| compound | space group | case | functional | remark | top optical phonon [cm⁻¹] | experiment |
|---|---|---|---|---|---|---|
| AlGa3P4 | P-43m | - | PET-OMAD-S (machine-learned potential) | without LO-TO splitting | 420 | - |
| Cr3GaO | Pm-3m | at 15 GPa | SevenNet-l3i5 (machine-learned potential) | without LO-TO splitting | 548 | - |
| MgZnO2 | P-6m2 | -0.8% uniaxial strain along [0001] | PET-OMAD-S (machine-learned potential) | without LO-TO splitting | 499 | - |
| CdHgSSe | P3m1 | uniaxial [11-20] strain of +1.5%, laterally clamped | GGA-PBE | without LO-TO splitting | 227 | - |
| trirutile-type Li2TiF6 | - | - | GGA-PBE | without LO-TO splitting | 686 | - |
| rock-salt CoH | - | - | WC | without LO-TO splitting | 732 | - |
| B3 AlAs | - | (001) biaxial strain, ε = +0.75% | GGA-PBE | without LO-TO splitting | 343 | unstrained AlAs (zinc blende, F-43m): highest zone-centre phonon = 363 cm⁻¹ (Raman) |
| Ta2O5 | Cmmm | relaxed from Cmmm | LDA | without LO-TO splitting | 875 | - |
| C15 HfNi2 | Fd-3m | - | r²SCAN | without LO-TO splitting | 356 | - |
| PdNi | Pmmn | - | EAM (force field) | without LO-TO splitting | 254 | - |
| WNb2SnS8 | C2/m | - | GFN1-xTB (tight binding) | without LO-TO splitting | 376 | - |
| CaF2 | Pmc21 | +3.38% shear strain between [100] and [010] | GGA-PBE | without LO-TO splitting | 390 | unstrained CaF2 (fluorite, Fm-3m): highest zone-centre phonon = 323 cm⁻¹ (single crystal, 300 K, Raman spectroscopy) |
| Cu3Sn | P63/mmc | +1.5% uniaxial strain parallel to [1-100] | r²SCAN | doubtful: the k-mesh, or the interpolation on it, may be too coarse; without LO-TO splitting | 224 | - |
| GeSi3 | R3m | -1.5% biaxial strain in the (0001) plane | Tersoff (force field) | without LO-TO splitting | 536 | Si0.75Ge0.25 (diamond-type random alloy, Fd-3m): highest zone-centre phonon = 502 cm⁻¹ (film, 300 K, Raman scattering) |
| Fe3GeS4O | P-6m2 | - | PET-OMat-S (machine-learned potential) | without LO-TO splitting | 734 | - |
| Na2PtO2 | Immm | (001) biaxial strain, ε = -2.4% | LDA | without LO-TO splitting | 577 | - |